DFT results

Ba8Au2P (space group C2/m), (100) slab, 19.9 Å film by mTASK => electronic DOS in a window of about ±0.2 eV centered on the Fermi energy 0.655 states/eV per atom
Hg3ZnS4 (space group Cm), (010) surface, 4.0 Å film by HSE06 => ⟨dNN⟩ 2.369 Å, distance between the top and bottom atomic planes of the slab 2.713 Å, min. internuclear distance 2.260 Å
Sc2AlN3, (100) film, about 11 Å thick ({211} on the underlying cubic axes), with In for the outermost Sc by r2SCAN => work function Φ 5.13 eV
SnSe (space group I4/m), (100) slab, 11.4 Å film by r2SCAN+rVV10 => conduction band minimum below the vacuum level 3.81 eV; vs experiment: SnSe (orthorhombic (GeS-type, Pnma)): electron affinity 4.03 eV ((100) face, photoemission plus optical absorption)
Rh5Ni (space group P4/mmm), (110) slab, 7.5 Å film by PBEsol => surface energy γ 2.83 J/m²
VPd3 (space group P63/mmc) by PBEsol => vt (polycrystal) 2.647 km s⁻¹, Debye temperature (elastic) 366.6 K; vs experiment: VPd3 (I4/mmm): transverse speed of sound 2.66 km/s (by ultrasonic measurement, on a polycrystal)
Ti2TaMoC3 (space group P-1) by PET-MAD-S 1.6 (machine-learned potential) => G_Hill 111.3 GPa, modulus of elasticity (Hill average) 280.0 GPa, highest zone-center phonon frequency of the computed cell 673.4 cm^-1, enthalpy of mixing ΔH_mix from the C2/m end members Ti2Ta2C3 and Ti2Mo2C3 3.360 meV/atom, Poisson's ratio (Voigt–Reuss–Hill average) 0.258, polycrystalline longitudinal elastic wave velocity vl 6.447 km s⁻¹
GaAl5N5P (space group R3), O on the N site (ON) (site 2 of 3), 1 in 10 by evGW0@r2SCAN => theoretical energy gap between occupied and unoccupied states 1.641 eV
L12 NbRh3, Ca on the Nb site (CaNb), 25% Ca by PBEsol => electronic DOS in a window of about ±0.4 eV centered on the Fermi energy 0.828 states/eV per atom
Hf3N (space group P6322), (11-20) surface, 13.8 Å film by HSE06 => theoretical Eg 0.00 eV
ordered Mg0.5Zn0.125Cd0.375S (space group P1) by r2SCAN => formation enthalpy -1.24 eV/atom
La3FeAu (space group C2/m), (010) slab, 3.8 Å film by HSE06 => electronic DOS in a window of about ±0.2 eV centered on the Fermi energy 0.470 states/eV per atom, spin polarization near the Fermi level -11.97 %, largest atomic spin magnetic moment 1.214 Bohr magnetons
TiP2O6F2 (space group P-3m1), 2D slab, 3 layers by HSE06+D3 => theoretical Eg 4.14 eV
Sn2GeSiO8 (space group Imm2), neutral F interstitial, 36-atom cell by HSE06 => maximum atomic displacement in the host lattice 1.315 Å
VCo3 (space group Pm-3m), Hf on the vanadium site (Hf_V), 12.5% Hf by HISS => electronic DOS in a window of about ±0.4 eV centered on the Fermi energy 0.263 states/eV per atom
AuAgSn2 (space group P21/m), (001) slab, 7.0 Å film by vdW-DF => work function Φ 3.88 eV
Ti3NTe (space group Cmcm), neutral Te-on-Ti antisite (site 1 of 2), 30-atom cell, from the pure elements by r2SCAN => E_form 5.12 eV
Au6Cu7 (space group R-3m), (10-11) slab, 4.2 Å film by HSE06 (remark: doubtful) => electronic DOS in a window of about ±0.2 eV centered on the Fermi energy 0.225 states/eV per atom
ordered Hg0.5Zn0.5Se (space group I-42d), In on the Hg site (InHg), 1 in 10 by HSE06 => theoretical largest gap near EF 0.892 eV, theoretical energy gap between occupied and unoccupied states 0.000 eV
inverse Heusler Mn2CoAl, Hf on the Al site (HfAl), 1 in 8 by r2SCAN => net magnetic moment of the simulation cell (spin only) 65 Bohr magnetons, largest atomic spin magnetic moment 3.700 Bohr magnetons
BaCaCdSb2 (space group Cmc21) by PBEsol (remark: doubtful: the gap is so narrow that the bands may be inverted) => hole effective mass (harmonic mean over directions) 0.184 m_0
A15 Nb3Au, Rh on the Au site (RhAu), 1 in 8 by HSE06 => ΔE_sub -1.27 eV
TaNb6Co6 (space group R-3m) by PET-OMat-S (machine-learned potential) => second-order elastic constant C44 64.51 GPa, Poisson's ratio (Voigt–Reuss–Hill average) 0.311, polycrystalline longitudinal elastic wave velocity vl 5.559 km s⁻¹, vt (polycrystal) 2.912 km s⁻¹, Debye temperature (elastic) 398.2 K
NpSbTe (space group P4/nmm), neutral Te-on-Sb antisite (TeSb), 24-atom cell, from the pure elements by PBEsol => E_form -0.26 eV
MgHf2Zr (space group P4mm), (110) slab, 8.8 Å film by r2SCAN+SOC (remark: doubtful: it includes the strain energy of another functional's geometry) => surface energy γ 1.65 J/m²
RuCo3 (space group P-3m1) by HSE06 => total magnetic moment per atom 1.51 Bohr magnetons per atom
CoAl2 (space group P4/mmm), Zn on the Al site (ZnAl), 1 in 16 by PET-OMat-S (machine-learned potential) => ΔE_sub 0.43 eV
Ti6CSb2 (space group P-62m), Cl on the C site (ClC), 1 in 6 by PBEsol => electronic DOS in a window of about ±0.4 eV centered on the Fermi energy 0.905 states/eV per atom
LaAuO3 (space group P21/m), (100) slab, 11.4 Å film by HSE06 => ionization potential (IP) 5.19 eV
CoPtCuAl5 (space group P4mm), (110) slab, 4.0 Å film by HSE06 => total magnetic moment per atom 0.22 Bohr magnetons per atom
cubic spinel CuRh2O4, F on the O site (FO), 1 in 16 by SevenNet-0 (machine-learned potential) => ΔE_sub -0.79 eV
A15 Mo3Sn (space group Pm-3n) by r2SCAN => a-axis length 5.098 Å, crystal density 10.19 g/cm3, ⟨dNN⟩ 2.624 Å, avg. distance from Sn to its 12 NNs 2.850 Å; vs experiment: a = 5.09 Å (A15)